Computed values

Crystal & Symmetry & System & Method & Result & measured \\
\hline
BeCd2Se2Te & P3m1, trigonal & at the lattice parameters of BeZn2Se2Te & PBEsol+SOC & conduction-band effective mass 0.12 m_0 & - \\
C11H13ClN2O & P-1 & +0.5% uniaxial strain along [100] & HSE06+D3 & lattice parameter a 7.225 angstrom; b 8.573 angstrom; length of lattice vector c 9.772 angstrom; D_calc 1.385 g/cc; average nearest-neighbor distance 1.155 angstrom; shortest bond length from O to its first coordination sphere 1.004 angstrom & C11H13ClN2O (P-1): a = 7.348, b = 8.642, c = 9.832 Å (single crystal, 296 K, single-crystal X-ray diffraction, on the paper's own axes) \\
W (tungsten) & Fm-3m, cubic & - & TPSS & density of states within about 0.2 eV of the Fermi energy 1.308 states/eV per atom; avg. Fermi velocity vF 4.723 10⁵ m/s & - \\
Li2BaCrO4 & I-42m, tetragonal & collinear uudd ordering & r²SCAN+SOC & net spin moment 0.00 μ_B/atom & - \\